As measured, SrGeO3 (cubic perovskite, Pm-3m) has a smallest direct gap of 3.5 eV. HSE06 gives SrGeO3 in No. 19 a calculated lowest direct bandgap of 5.42 eV.